DFT results

formula; space group; system; lab value; method; volume [Å³ per atom]
HfRuIrAl; F-43m; -; -; PBEsol; 15.0
rhombohedral intermetallic Nb2Ti3Mn; R-3m; -; -; HSEsol; 15.6
MgHg6Se5Te2; R3m; -0.8% biaxial strain in the (0001) plane; -; PBEsol; 29.9
Sr2AgCd; Amm2; -; -; PBEsol; 32.2
tetragonal Fr2WOCl5; I4mm; (001) biaxial strain, ε = +2%; -; HSE12; 33.3
Au2ZnSnSe3S; Cm; -; -; r2SCAN0; 24.9
orthorhombic intermetallic Mo2RhAl; Pmmm; -; -; r2SCAN; 14.8
tetragonal Mg3BN3 (magnesium boron nitride); P4/mmm; at 4 GPa; Mg3BN3 (P63/mmc) at ambient pressure: volume = 12.46 Å³/atom (diffraction); PBEsol; 10.3
cubic intermetallic YCo4Ga; F-43m; -; -; rMS-RPBEl; 13.7
orthorhombic Al4GeHfO10; Amm2; at 5 GPa; -; HSE06; 10.2
Sn6O; P-31m; -; -; optB86b-vdW+U; 24.3
orthorhombic Mg2SnGeN4; Pmn21; -1% axial strain in the [100] direction; -; PBEsol; 12.7
trigonal hafnium tin oxide HfSn2O6; P-31m; -; -; r2SCAN; 12.1
TiV2Ru; F-43m; at 9 GPa; -; r2SCAN; 13.3
Ba2AuIn3; Cm; at 8 GPa; -; LDA; 25.0
orthorhombic rubidium lithium iodide RbLiI2; Cmcm; -; -; LDA; 35.9
rhombohedral magnesium zinc oxide MgZnO2; R3m; (0001) biaxial strain, ε = +1%; -; rigid-ion Morse (force field); 12.0
trigonal SrMgSbH; P3m1; -; -; PBEsol; 22.2
orthorhombic scandium indium nitride Sc3InN4; Pmmm; (010) biaxial strain, ε = +1.2%; -; PBEsol; 11.7
monoclinic PbSnSSe; P2/m; (010) biaxial strain, ε = -0.8%; -; HSEsol+SOC; 25.4
tetragonal intermetallic Ta4NiCo; I422; +1.5% axial strain in the [001] direction; -; PBEsol; 15.2
orthorhombic beryllium mercury sulfide BeHgS2; Pmc21; -; -; AM05; 19.1
tetragonal lanthanum nickel silicide LaNiSi; I41md; -; -; HSE06; 20.3
BeAgAuGeO4; I-4; -; -; vdW-DF3-opt2; 12.0
In3AlAs4; Pm; -; -; r2SCAN; 26.9
RhAg4; I4/m; -2.4% uniaxial strain along [001]; -; PBEsol; 15.9
trigonal lithium barium calcium antimonide Li2BaCaSb2; P-3m1; -; -; r2SCAN; 28.0
monoclinic Cu2SiS3; -; -; -; LDA; 16.7
orthorhombic Ca6HfSe5S3; Fmm2; -; -; MACE-MPA-0 (machine-learned potential); 26.6
BaLu2O3; P-3m1; -; -; PBEsol; 14.8
BaNiSn3; I4mm; +1% biaxial strain in the (001) plane; -; r2SCAN+SOC; 25.9
rhombohedral NbSe2H; R3m; -; -; vdW-DF; 18.9